At the DFT-PBEsol level, rhombohedral NiCo (R$\bar{3}$m, No. 166) shows a density of states within about 0.2 eV of the Fermi energy of 1.123 states/eV per atom, an average v$_F$ of 3.023 10⁵ m/s, a spin polarization near the Fermi level of -71.43 % and a largest single-site spin moment (m$_{max}$) of 1.639 μ_B. As measured, NiCo (alloy, Fm-3m) has an ordered moment of 1.8 μB (for Co, neutron diffuse scattering). At the MGGAC level, an orthorhombic Hg$_4$MgSeTe$_4$(100) slab (Imm2, No. 44) (4.6-Å-thick slab) shows an ionization energy of 5.59 eV. According to DFT-HSE06, the (11-20) surface of In4AlP4Sb (Cm) (8.4 Å film) has a computed E$_g$ (direct) of 1.819 eV. At the DFT-r2SCAN level, a neutral vacancy on the S sublattice (V$_{S}$) (site 2 of 4) in triclinic AlAg$_2$AsS$_4$ (P1, No. 1) (calculated in a cell of 32 atoms) shows an average displacement of first-nearest-neighbor atoms away from the defect site of -0.560 angstrom and a largest host-atom relaxation distance of 1.091 angstrom. According to DFT-PBEsol, substitutional B on the Sn site (B$_{Sn}$) (site 1 of 2) in rhombohedral SnS$_2$ (R$\bar{3}$m, No. 166) (1/12 substitution) has a total spin moment m$_s$ of the cell of 1 μ_B and a largest single-site spin moment (m$_{max}$) of 0.461 μ_B. At the DFT-PBEsol level, a neutral vacancy on the F sublattice (V$_{F}$) in cubic SrFrF$_3$ (Pm$\bar{3}$m, No. 221) (35-atom supercell, referenced to the pure elements) shows a ΔE$_f$ of 6.14 eV. At the DFT-PBEsol level, a neutral Nb vacancy in Nb2Ni3Si (P63/mmc) (36-atom cell) shows a density of states within about 0.4 eV of the Fermi energy of 1.096 states/eV per atom. According to HISS, a tetragonal AlB$_2$N$_2$P(100) slab (I$\bar{4}$m2, No. 119) (5.9-Å-thick slab) (remark: doubtful: the cells may differ in a second way, such as a distortion that only some of them made, so their differences needn't come from the stated change) has a computed electronic band gap of 2.10 eV. According to DFT-r2SCAN, a neutral vacancy on the Ni sublattice (V$_{Ni}$) (site 1 of 5) in tetragonal GaNi$_{14}$Ta (P4/mmm, No. 123) (32-atom supercell, referenced to the pure elements) has a ΔE$_f$ of 1.45 eV. According to DFT-r2SCAN, substitutional S on the Se site (S$_{Se}$) in tetragonal SnCu$_2$MgSe$_4$ (P$\bar{4}$2m, No. 111) (1/16 substitution) has a substitution energy of -0.24 eV. According to DFT-PBEsol, a neutral vacancy on the O sublattice (V$_{O}$) in trigonal Sc$_6$O (P$\bar{3}$1m, No. 162) (28-atom host supercell, Sc-rich regime) has a ΔE$_f$ of -0.01 eV. According to r2SCAN+rVV10, a neutral Ga antisite on the Al site (Ga$_{Al}$) in orthorhombic Al$_2$Ga$_2$InN$_5$ (Imm2, No. 44) (30-atom supercell, referenced to the pure elements) has a ΔE$_f$ of 1.93 eV. According to DFT-r2SCAN, substitutional Ta on the Ti site (Ta$_{Ti}$) in tetragonal TiZrMg$_2$O$_6$ (P4mm, No. 99) (1/4 substitution) has a substitution energy of 1.52 eV. According to GW (G0W0@r2SCAN), a tetragonal Li$_2$O(001) slab (P4$_2$/mnm, No. 136) (18.4-Å-thick slab) (remark: doubtful) has a computed electronic band gap of 5.57 eV. In experiments on bulk Li2O (Fm-3m), the band gap is 8.0 eV (single crystal). At the DFT-HSE06 level, a hexagonal CuUGe(11$\bar{2}$0) slab (P$\bar{6}$m2, No. 187) (6.1-Å-thick slab) (remark: doubtful: it includes the strain energy of another functional's geometry) shows a surface energy γ of 1.56 J m⁻². At the PBEsol+U level, orthorhombic V$_2$ZnO$_6$ (Amm2, No. 38) shows a V/N of 15.1 Å^3/atom. In the lab, V2ZnO6 (C2) shows a volume of 11.07 Å³/atom (diffraction).